DFT results

Calculations on tetragonal GeSi5 (space group I-4m2) (biaxially strained by -2.25% in the (001) plane, cell otherwise fixed) with r2SCAN meta-GGA yield an energy difference ΔE with respect to the unstrained lattice of 15.22 meV/atom and a mean in-plane normal stress in the tension-positive convention of -5.531 GPa. Calculations on AuAgGa4 (space group Pmn21) (-0.8% biaxial strain in the (010) plane) with DFT (PBEsol) yield a unit-cell edge length a of 3.537 angstrom, a b-axis lattice constant of 7.071 angstrom, a c-axis length of 8.379 angstrom, a density ρ of 9.251 g/cm^3, a ⟨dNN⟩ of 2.635 angstrom and a minimum first-shell distance around Au of 2.563 angstrom. Calculations on an ultrathin sheet of ZrSeTe with DFT (PBEsol) yield an E_vac − EF of 4.94 eV. Calculations on monoclinic lithium niobium oxide (LiNbO3) (space group C2/m) ([100] axis strained uniaxially by +1.6%) with DFT (PBEsol) yield a first-shell Li bond distance (max.) of 2.103 angstrom and an average lateral strain of -0.269 %. Calculations on monoclinic Sn3VS6Se2 (space group P2/m) with PBE+D3(BJ) yield a minimum first-shell distance around V of 2.424 angstrom and a first-shell V bond distance (max.) of 2.497 angstrom. Calculations on wurtzite CdSe (space group P63mc) (shear strain of +2.25% between the [11-20] and [1-100] directions) with DFT-LDA (remark: without LO-TO splitting) yield a top zone-centre optical mode of 193 cm⁻¹. Calculations on Li3Pb (space group Fm-3m) with MACE-MPA-0 (machine-learned potential) yield a G_Hill of 14.99 GPa, a Young's modulus (Voigt–Reuss–Hill average) of 36.69 GPa, a C11 of 28.03 GPa, a C12 of 19.17 GPa, a C44 of 31.75 GPa and a νH of 0.224. Calculations on rhombohedral ordered PbHf0.5Ti0.5O3 (space group R3m) with HSE06 hybrid DFT (remark: doubtful: the step to a band edge, which was taken from another method's bands, may not hold here) yield a theoretical electronic band gap of 4.16 eV. Experimentally, Ga3P2Sb (alloy, F-43m) has a band gap of 1.65 eV (film). Calculations on tetragonal Ga3P2Sb (space group I-4m2) ((110) in-plane biaxial strain of -3%) with HSE06@PBE yield a theoretical electronic band gap of 1.05 eV. With MEAM (force field), we obtain for tetragonal intermetallic Fe2CoNi2 (space group I4mm) ([001] axis strained uniaxially by -1.2%) a mean atomic volume of 11.3 A^3/atom. Calculations on an ultrathin sheet of InBiSe2Te (biaxially strained in plane by -0.5%) with PBE0@PBE yield a theoretical electronic band gap of 2.04 eV. Calculations on vacancy-ordered double perovskite PtRb2Cl6 (lattice fixed to that of Cs2PtCl6) with GW (G0W0@PBE) yield a theoretical electronic band gap of 4.47 eV. Calculations on an ultrathin sheet of ordered ZrNCl0.5Br0.5 with DFT (PBE) (remark: doubtful) yield an ionization energy of 6.30 eV. With HSE06@PBE, we obtain for Ga2AlSb3 (space group I-4m2) a theoretical electronic band gap of 1.02 eV. With DFT (PBE), we obtain for YSc2In2N5 (space group Cmcm) (remark: doubtful: it includes the strain energy of another functional's geometry) a total energy with respect to the I4mm-ordered phase of -1.310 meV/atom. Calculations on an ultrathin sheet of ordered Hf0.75Zr0.25Se2 (+6% uniaxial strain along the shortest lattice vector) with DFT (PBE) yield an orientationally averaged effective hole mass (harmonic average) of 0.177 m0, an energy difference ΔE with respect to the unstrained lattice of 26.51 meV/atom and a σ2D (uniaxial, tensile positive) of 3.310 N/m. With GFN1-xTB (tight binding), we obtain for trigonal WSSe (space group P-3m1) ((0001) in-plane biaxial strain of -1%) an electron effective mass of 0.87 m0. Calculations on monoclinic ordered Ge0.5Sn2.5N4 (space group Pm) with PBE0@PBE yield a theoretical lowest direct band-gap energy E_dir of 1.816 eV. Calculations on trigonal Al3Y2BN6 (space group P3m1) with DFT (PBE) yield an enthalpy of formation of -0.95 eV atom⁻¹. Experimentally, V (Im-3m) has a bulk modulus of 155 GPa (298 K). With DFT (PBE), we obtain for bcc V a B0 of 183 GPa. Calculations on monoclinic nickel palladium germanide (Ni3PdGe4) (space group Pm) with SevenNet-0 (machine-learned potential) yield an enthalpy of formation of -0.34 eV atom⁻¹. Calculations on rhombohedral sodium gold bromide (NaAuBr2) (space group R-3m) with PET-OMat-S (machine-learned potential) yield a lowest optical-branch frequency at the BZ center (negative for an imaginary mode) of -39.30 cm⁻¹. With DFT (PBE), we obtain for cubic pyrochlore Ta2Pb2O7 (P = 3 GPa) (remark: doubtful) an orientationally averaged effective hole mass (harmonic average) of 2.082 m0. With DFT (PBEsol), we obtain for Na3In (space group Fm-3m) a mean atomic volume of 28.6 A^3/atom. Calculations on hexagonal titanium carbide (TiC) (space group P63mc) with GFN1-xTB (tight binding) (remark: without LO-TO splitting) yield a top zone-centre optical mode of 785 cm⁻¹. Calculations on Au4CuAl5 (space group P-6m2) with DFT-LDA yield a DOS near EF (about ±0.2 eV) of 0.388 states/eV per atom. Calculations on RuCo5 (space group P2/m) with r2SCAN meta-GGA yield a DOS near EF (about ±0.2 eV) of 0.729 states/eV per atom, a near-EF spin polarization of -40.98 % and a maximum local spin moment of 1.966 μ_B. Calculations on rhombohedral Bi2MnP2I2 (space group R-3m) (biaxially strained by -1.5% in the (0001) plane, cell otherwise fixed) with DFT-LDA yield a maximum local spin moment of 3.868 μ_B, an energy difference ΔE with respect to the unstrained lattice of 4.127 meV/atom and a mean in-plane normal stress in the tension-positive convention of -1.696 GPa. With HSE06@PBE, we obtain for rhombohedral BiSbSeTe2 (space group R3m) ([0001] axis strained uniaxially by +1.2%) (remark: doubtful: the gap is so narrow that the bands may be crossed or inverted) a theoretical electronic band gap of 0.09 eV. Calculations on ZrSiC2 (space group P63mc) (-1.2% biaxial strain in the (0001) plane) with DFT (PBE) yield an electron effective mass of 0.46 m0. Calculations on tetragonal BiYSbO4Br (space group I4/mmm) ((001) in-plane biaxial strain of +1.5%) with PET-OMat-S (machine-learned potential) yield an energy difference ΔE with respect to the unstrained lattice of 5.270 meV/atom and a mean in-plane normal stress in the tension-positive convention of 3.193 GPa. With DFT-LDA, we obtain for CdSn3Te4 (space group P-43m) a lowest optical-branch frequency at the BZ center (negative for an imaginary mode) of -31.34 cm⁻¹.